| crystal | symmetry | system | functional | remark | result | expt. |
|---|---|---|---|---|---|---|
| rock-salt SnSe | Fm3̄m | B_{Sn}, 1 in 16 | HSE06 hybrid DFT | - | computed largest spacing between adjacent energy levels near the Fermi level 0.410 eV; computed energy gap between occupied and unoccupied states 0.000 eV | undoped SnSe (B29, Pnma): band gap 0.88 eV |
| ordered Mg₀.₂₅Zn₀.₇₅Se₀.₂₅Te₀.₇₅ | Cm | (010) facet, 8.5 Å film | BEEF-vdW | doubtful: it includes the strain energy of another functional's geometry | surface energy σ 0.25 J m-2 | - |
| Ba2Pb2Ta3NbO12 | I4mm | - | MACE-MPA-0 (machine-learned potential) | - | formation energy per atom -2.59 eV/atom | - |
| Ni₅Ag₄ | C2/m | - | GGA-PBEsol | - | magnetization M 0.25 μB/atom | - |
| GaIn₂AsSb₂ | I4̄m2 | neutral Vac_{Sb}, 30-atom cell, from the pure elements | N12 | doubtful: it includes the strain energy of another functional's geometry | formation enthalpy 2.21 eV | - |
| SnCs₂BrI₃ | Immm | Se_{I} (6-fold site), 1 in 15 | r2SCAN meta-GGA | - | a 5.801 angstrom; b-axis length 5.982 angstrom; lattice parameter c 19.39 angstrom; average bond length at the dopant site (2 nearest neighbors) 2.653 angstrom; relative change in volume per atom -3.700 % | - |
| PtLa | Cmcm | - | r2SCAN meta-GGA | - | a 3.989 angstrom; b-axis length 11.18 angstrom; lattice parameter c 4.535 angstrom; ρ_calc 10.97 g cm⁻³; average nearest-neighbor distance 3.051 angstrom; separation of the closest pair of atoms 3.051 angstrom | a = 3.974, b = 11.037, c = 4.558 Å (on the paper's own axes) |
| ordered W₀.₅Mo₀.₅S₀.₂₅Te₁.₇₅ | P3m1 | Sn_{W} (next to 6 Te), 1 in 6 | r2SCAN+rVV10 | - | a 3.535 angstrom; lattice parameter c 27.90 angstrom; average bond length at the dopant site (6 nearest neighbors) 2.924 angstrom; relative change in volume per atom 2.323 % | - |
| LaVNiP2 | I-4m2 | (100) surface, 3.8 Å film | r2SCAN+rVV10 | - | electron affinity χ 3.68 eV | - |
| ordered Ge₀.₅Si₂Sn₀.₅C₂ | I4̄ | Ga_{Ge}, 1 in 4 | GGA-PBEsol | doubtful: the moment doesn't fit the electron count, so bands are partly filled on this k-mesh | computed largest spacing between adjacent energy levels near the Fermi level 0.635 eV; computed energy gap between occupied and unoccupied states 0.000 eV | - |
| Cr₂WTiN₂ | P4mm | (110) facet, 6.2 Å film | r2SCAN meta-GGA | - | average nearest-neighbor distance 1.996 angstrom; film thickness (nucleus to nucleus) 4.539 angstrom; separation of the closest pair of atoms 1.930 angstrom | - |
| Cu₆Pt₃Ni₅Co₂ | P1 | - | HSE06 hybrid DFT | doubtful: it includes the strain energy of another functional's geometry | CoNi₄Cu₃–CoPt₄Cu₃ mixing energy (Cm endmembers as reference) -64.68 meV atom⁻¹ | - |
| InCdRbI₄Br₂ | C2 | - | WC | doubtful: it includes the strain energy of another functional's geometry | formation energy per atom -1.00 eV/atom | - |
| Ag₄Au₄Pt | I4/mmm | (100) facet, 8.5 Å film | GGA-PBEsol | - | near-Fermi-level density of states (DOS, window half-width ≈ 0.2 eV) 0.304 states/eV per atom | - |
| Pd₂Nb₃ | I4/mmm | neutral Oᵢ, 25-atom cell, Pd-rich | GGA-PBEsol | - | formation enthalpy -3.22 eV | - |
| Y2RuFe3 | P63/mmc | - | GGA-PBEsol | - | C13 92.72 GPa; C33 202.7 GPa; C44 35.25 GPa; largest local spin magnetic moment μ_spin 1.742 μB; isotropic Poisson ratio (VRH) 0.346; isotropic aggregate V_P 4.801 km/s | - |
| SnRh₇ | Fm3̄m | In_{Sn}, 1 in 4 | PET-OMat-S (machine-learned potential) | - | ΔE_sub 0.43 eV | - |
| ZnHgBeS₃ | Imm2 | (100) facet, 3.7 Å film | HSE06 hybrid DFT | - | electron affinity χ 3.15 eV | - |
| Sn₅S₆ | C2/m | - | MACE-MPA-0 (machine-learned potential) | - | formation energy per atom -0.40 eV/atom | - |
| RuW₂Se₄ | P1̄ | - | r2SCAN meta-GGA | - | conduction-band effective mass 0.98 m₀ | - |
| IrK₂O₄ | C2/m | (001) facet, 5.8 Å film | DFT-LDA | - | electron work function 3.01 eV | - |
| La2YGa3N6 | C2 | - | PET-OMAD-S (machine-learned potential) | - | bulk modulus 134 GPa | - |
| InCuSc | P6₃/mmc | (112̄0) facet, 6.7 Å film | r2SCAN+SOC | - | computed energy gap 0.00 eV | - |
| MnSrGe | P4/nmm | (100) facet, 4.0 Å film | HSE06 hybrid DFT | - | near-Fermi-level density of states (DOS, window half-width ≈ 0.2 eV) 0.314 states/eV per atom; near-E_F spin polarization 5.00 %; largest local spin magnetic moment μ_spin 4.061 μB | - |